{"compound": "Pb2Sn2GeSTe4", "space_group": "Imm2, #44", "method": "GLLB-SC", "calculated electronic band gap [eV]": 1.03}
{"compound": "Ba2UCuO6", "space_group": "I4/m", "method": "AK13", "maximum spin magnetic moment on a single atom [μB]": 0.604}
{"compound": "SnCd4S3Se2", "space_group": "I4/mmm, #139", "system": "at 1 GPa", "method": "revTPSS", "density of electronic states g(E) within roughly 0.2 eV on either side of the Fermi level [states/eV per atom]": 0.104}
{"compound": "ordered MoIn0.5Ga0.5O4", "space_group": "Imm2, #44", "system": "at 2.5 GPa", "method": "LAK", "net magnetization [μB per atom]": 0.17}
{"compound": "MnFe2PdPt2", "space_group": "P4mm", "method": "PBEsol", "remark": "not the ground state", "volume per atom [Å³ per atom]": 13.7}
{"compound": "PbHgMg4Se4Te2", "space_group": "Cm, #8", "system": "+3% (010) biaxial strain", "method": "LDA", "hole conductivity effective mass (directional harmonic mean) [m₀]": 0.780}
{"compound": "TaNa3F8", "space_group": "C2/c, #15", "system": "at 2 GPa", "method": "evGW0+BSE", "electron–hole binding energy of the lowest direct excitonic state [eV]": 3.373, "photon energy of the first optically allowed exciton resonance [eV]": 8.087, "refractive index n at 589 nm with electron-hole interaction": 1.453}
{"compound": "Co3GeSi", "space_group": "Cmcm, #63", "system": "AFM, alternating (100) planes", "method": "PBEsol", "volume per atom [Å³ per atom]": 11.6}
{"compound": "Pd3Pt12Co", "space_group": "P4/mmm, #123", "method": "EAM (force field)", "volume per atom [Å³ per atom]": 14.7}
{"compound": "rutile NiF2", "space_group": "P42/mnm", "method": "WC", "volume per atom [Å³ per atom]": 10.9, "observed": "volume = 11.12 Å³/atom (diffraction)"}
{"compound": "Ni3Sb", "space_group": "P63/mmc", "system": "at 15 GPa", "method": "LDA+SOC", "density of electronic states g(E) within roughly 0.2 eV on either side of the Fermi level [states/eV per atom]": 0.696}
{"compound": "InBPSb", "space_group": "P3m1, #156", "method": "PBEsol", "volume per atom [Å³ per atom]": 21.5}
{"compound": "Fe5SbAs3", "space_group": "Imm2, #44", "method": "PBEsol", "volume per atom [Å³ per atom]": 13.8}
{"compound": "C12H10CuN12", "space_group": "P-1", "system": "+0.75% biaxial strain in the (001) plane", "method": "rVV10", "net magnetization [μB per atom]": 0.03}
{"compound": "ordered BaPt2In1.5Ga0.5", "space_group": "P-4m2, #115", "method": "PBEsol", "volume per atom [Å³ per atom]": 23.2}
{"compound": "SnGe2Si3N8", "space_group": "Cc", "method": "PET-MAD-S 1.6 (machine-learned potential)", "volume per atom [Å³ per atom]": 12.0}